GGA-PBEsol predicts that In$_{3}$AsSb$_{2}$ [Imm2] has a calculated electronic gap between occupied and empty levels of 0.000 eV.

GGA-PBE gives a carbon substitutional on nitrogen (C$_{\mathrm{N}}$) in SrFeNO$_{2}$ [P4/mmm] (doped with 16.7% carbon) a DOS near E$_{F}$ (about ±0.4 eV) of 0.481 states/eV per atom, a degree of spin polarisation around E$_{F}$ of -14.37 %, a M$_{tot}$ per cell of 12.21 Bohr magnetons and a largest single-site spin moment (m$_{max}$) of 2.229 Bohr magnetons.

revPBE+D3(BJ) gives an ultrathin sheet of InGaSe$_{2}$ [P$\bar{3}$m1] (2L) an ionization potential (IP) of 5.21 eV.

r2SCAN meta-GGA gives neutral silicon on the germanium site (Si$_{\mathrm{Ge}}$) in Ge$_{3}$Si$_{3}$N$_{8}$ [P$\bar{6}$] (28-atom supercell, referenced to the pure elements) an energy of formation of -2.61 eV.

MACE-MPA-0 (machine-learned potential) predicts that NaPd$_{2}$O$_{3}$ [R$\bar{3}$m] has a formation energy from the elements of -0.89 eV atom⁻¹.

r2SCAN meta-GGA gives the (110) surface plane of zinc-blende niobium(III) nitride (film thickness 10.1 Å) a work function Φ of 4.21 eV. Experimentally, NbN (phase not stated) has a work function of 3.92 eV.

SevenNet-0 (machine-learned potential) gives the (100) surface of Ag5Cl3Br2 [Immm] (5.9 Å film) a γ$_{surf}$ of 0.26 J m-2.

GGA-PBEsol gives the (11$\bar{2}$0) surface plane of InNbSi$_{2}$ [R3m] (film thickness 5.2 Å) a γ$_{surf}$ of 1.06 J m-2.

HSE06 hybrid DFT gives a (110) slab of indium monophosphide (InP) (approximately 8 Å thick, with Y on the outermost In sites) a calculated energy gap of 1.12 eV.

GGA-PBEsol predicts that Cl substituting for O (site 6 of 8) in HfTiV2O8 [Pm] (12.5% Cl) has a cell length a of 5.843 Å, a b lattice parameter of 3.643 Å, a c-axis lattice parameter of 9.761 Å, an average of the 2 shortest interatomic distances from the doping site of 2.347 Å and a relative change in volume per atom of 4.151 %.

PBE+D3(BJ) gives an ultrathin sheet of MgSn$_{5}$O$_{6}$ [Pmm2] (1L) an energy of cleavage of 0.46 J m-2.

PBEsol+D3(BJ) gives Cd$_{2}$SeTe [Pmn2$_{1}$] an average volume per atom of 30.6 Å^3/atom.

r2SCAN meta-GGA gives the (010) surface plane of Al$_{3}$P$_{2}$As [Imm2] (film thickness 11.8 Å) a γ$_{surf}$ of 1.04 J m-2.

r2SCAN meta-GGA gives the (110) surface plane of HfNbC$_{2}$ [P4/mmm] (film thickness 9.1 Å) a work function Φ of 3.48 eV.

GGA-PBEsol predicts that VW$_{2}$Si$_{6}$ [Immm] has an average volume per atom of 13.2 Å^3/atom.

DFT-LDA gives the (11$\bar{2}$0) surface plane of Y$_{2}$ClF [R3m] (film thickness 3.7 Å) (remark: doubtful: it includes the strain energy of another functional's geometry) a γ$_{surf}$ of 0.92 J m-2.

PBE+D3(BJ) gives a neutral boron vacancy (V$_{\mathrm{B}}$) in AlBNP [P$\bar{6}$m2] (48-atom supercell, +1.5% in-plane biaxial strain, (0001)-oriented in the ordered crystal's frame) (remark: doubtful: the moment doesn't fit the electron count, so bands are partly filled on this k-mesh) a M$_{tot}$ per cell of 2.795 Bohr magnetons and a largest single-site spin moment (m$_{max}$) of 0.156 Bohr magnetons.

HSE06+D3(BJ) predicts that an ultrathin sheet of Sb$_{4}$Se$_{3}$Te$_{3}$ [Cm] (2L) has a calculated energy gap of 0.55 eV. Measurements on bulk Sb2Se1.5Te1.5 (alloy) find an optical gap of 0.09 eV (optical properties).

PET-OMat-S (machine-learned potential) gives Co$_{3}$Zn$_{2}$ [P3m1] a G$_{VRH}$ of 59.94 GPa, a Young's modulus (Voigt–Reuss–Hill average) of 156.7 GPa, an elastic tensor component C$_{11}$ of 222.8 GPa, an elastic tensor component C$_{12}$ of 110.6 GPa, an elastic tensor component C$_{13}$ of 82.13 GPa and an elastic tensor component C$_{33}$ of 224.2 GPa.

DFT-LDA gives Li2SiGeO5 [Cc] (remark: doubtful) a directional harmonic mean hole mass ⟨1/m$_{h}$*⟩⁻¹ of 3.485 mₑ.

SCAN gives an aluminum substitutional on indium (Al$_{\mathrm{In}}$) (4-fold site) in TlSe-type indium(II) telluride (doped with 25% aluminum) a calculated largest gap near E$_{F}$ of 0.298 eV and a calculated electronic gap between occupied and empty levels of 0.298 eV. Measurements on undoped InTe (tetragonal TlSe-type, I4/mcm) find a band gap of 0.4 eV (77 K, scanning tunnelling spectroscopy).

PBE+D3(BJ) predicts that CsKH$_{2}$F$_{4}$ [I422] has an electron effective mass m* of 0.53 mₑ.

GGA-PBE gives TiSiN$_{2}$O [Cm] an average high-frequency dielectric constant of 5.364.

GGA-PBE predicts that the (11-20) surface of VTaC2 [R-3m] (6.2 Å film) has a γ$_{surf}$ of 3.16 J m-2.